DFT results

- orthorhombic VTe (Cmcm, #63): WC (remark: doubtful: it relaxed to a cell whose proportions differ from the given one's by over 8%) volume 21.5 Å^3/atom; vs observed: VTe (P63/mmc): volume = 20.61 Å³/atom (diffraction)
- WPtS4 (C2/m): PBE+D3(BJ) calculated VBM–CBM gap 0.00 eV
- trigonal ordered WS0.75Se1.25 (P3m1, #156): r2SCAN meta-GGA calculated lowest direct bandgap 1.188 eV
- WSe3 (P4/ncc), -1.5% biaxial strain in the (001) plane: PET-MAD-S 1.6+D3(BJ) (machine-learned potential) (remark: doubtful: it relaxed to a cell whose proportions differ from the given one's by over 8%) volume 27.1 Å^3/atom
- orthorhombic ordered InAs0.625Sb0.375 (Pmm2, #25), Pmm2 site ordering, fraction of unlike pairs = 54%: GGA-PBE E_form -0.18 eV per atom
- monoclinic Hg3S2Te (C2, #5), +3.6% biaxial strain parallel to (100), zero out-of-plane strain: PBE+D3(BJ) mean NN distance 2.452 angstrom, shortest Hg nearest-neighbour distance 2.375 angstrom, maximum first-shell bond length around mercury 2.438 angstrom
- cubic MoP (F-43m, #216): GGA-PBEsol volume 19.3 Å^3/atom; vs observed: MoP (P-6m2): volume = 14.35 Å³/atom (diffraction)
- trigonal Pt2NbSe6 (P-3m1, #164): rev-vdW-DF2 density of electronic states g(E) within roughly 0.2 eV on either side of the Fermi level 0.372 states/eV per atom
- ZrVC2 (C2/m): PET-OMat-S (machine-learned potential) bulk modulus B_0 235 GPa
- orthorhombic NaBF4, +1.2% shear, axes [010] and [001]: HSE06@PBE calculated lowest direct bandgap 10.51 eV
- BiFeO3 (P4mm), at 2 GPa: rev-vdW-DF2 volume 12.8 Å^3/atom; vs observed: BiFeO3 (R3c) at ambient pressure: volume = 12.36 Å³/atom (296 K, diffraction)
- tetragonal CoCrLi2P2 (P-4m2, #115): WC density of electronic states g(E) within roughly 0.2 eV on either side of the Fermi level 0.318 states/eV per atom, electron spin polarization in an energy window around E_F -19.72 %, highest spin magnetic moment among all atomic sites 1.615 Bohr magnetons